Calculations on B1 chromium monocarbide (biaxially strained by -0.8% in the (110) plane) with DFT-PBEsol yield a density of states within about 0.2 eV of the Fermi level of 1.076 states/eV per atom, a mean Fermi velocity of 2.807 10⁵ m/s, a spin polarisation near the Fermi level of 36.63 %, a largest spin moment on one atom of 0.655 μB, an energy relative to the unstrained cell of 1.728 meV/atom and a mean in-plane stress, positive in tension of -4.204 GPa.

Measurements on ScCo2Sn (Fm-3m) at ambient pressure find an ordered moment of 0.55 μB (for Co, magnetization at 5 K). With optB88-vdW+SOC, we obtain for ScCo2Sn (space group Fm-3m) (at 5 GPa) a density of states within about 0.2 eV of the Fermi level of 0.384 states/eV per atom, a largest spin moment on one atom of 0.612 μB and a largest orbital moment on one atom, in size of 0.026 μB.

With DFT (LDA), we obtain for Ir2CuZn3 (space group #65) a density of states within about 0.2 eV of the Fermi level of 0.196 states/eV per atom.

With MS-PBEl, we obtain for scandium monoselenide (space group #186) a density of states within about 0.2 eV of the Fermi level of 1.648 states/eV per atom, a mean Fermi velocity of 1.273 10⁵ m/s and an energy relative to the P63/mmc structure of 431.7 meV/atom.